Si1 Ta2 [I4/mcm, No. 140]
functional: PET-OMat-S (machine-learned potential)
volume: 16 Å³/atom

Al2 Ga1 N3 [P3m1, No. 156], +0.75% equibiaxial strain in (10-10)
functional: PET-OMat-S (machine-learned potential)
volume: 11 Å³/atom

In3 N8 Sc4 Y1 [Pm, No. 6], -1% equibiaxial strain in (001)
functional: PBEsol
volume: 12 Å³/atom

Cu2Al3 [P-3m1]
functional: PET-OMat-S (machine-learned potential)
volume: 15 Å³/atom

Bi7 Pt4 Sb1 [R3, No. 146]
functional: PET-OMat-S (machine-learned potential)
volume: 26 Å³/atom

Cd1 Cu2 Sn1 [P-6m2, No. 187], +2.4% equibiaxial strain in (11-20)
functional: PET-OMat-S (machine-learned potential)
volume: 19 Å³/atom

Cs1 I3 Mn1 [P6₃/mmc, No. 194]
functional: MACE-MPA-0 (machine-learned potential)
volume: 43 Å³/atom
expt.: volume 40.42 Å³/atom (diffraction)

Ga2 In1 N3 [Cm, No. 8], +1% equibiaxial strain in (100)
functional: PBE
volume: 13 Å³/atom